compound	symmetry	system	theory	remark	magnetic moment [μB per atom]	measured
LaFeO3	Imma	-	DFT-HSE06	-	1.00	LaFeO3 (orthorhombic perovskite, Pnma): saturation moment per atom 0.0088 μB (single crystal, in a saturating field, weak ferromagnetic moment of canted antiferromagnet, bulk)
delafossite CuScO2	No. 166	-	PBEsol+SOC	-	0.28	-
NaNiCl3	No. 148	-	HISS	-	0.40	-
Pt6AuMn	Fm-3m	-	DFT-PBEsol	not the ground state	0.61	-
FeNbO4	No. 30	-	r²SCAN+SOC	not the ground state	0.83	-
VCl2	No. 12	strained +3% in shear between [010] and [001]	HISS	-	0.00	-
CrSiTe3	No. 148	uniaxial strain ∥ [1-100]: +1.6%	r²SCAN+rVV10	-	0.60	unstrained CrSiTe3 (R-3): saturation moment per atom 0.56 μB (single crystal, 2 K, vibrating sample magnetometry)
CrSe2	No. 63	-	rVV10+SOC	-	0.00	-
CsScMnCl6	P312	-	TASK	-	0.56	-
VRh	No. 221	constrained to the VCo lattice	MS-B86bl	-	0.83	-
CoNi2Ga	No. 123	-	DFT-PBEsol	-	0.47	-
CrAu5	No. 65	-2.25% (001) biaxial strain, out-of-plane dimension fixed	DFT-r2SCAN	-	0.00	-
Mn2Co3Al	No. 65	-	HSEsol	-	1.93	-
CsCuAlF6	No. 5	-	DFT-r2SCAN	-	0.11	-
KSmTe2	R-3m	-	DFT-PBEsol	-	1.25	-
FeCuN	No. 129	-	DFT-PBEsol	-	0.67	-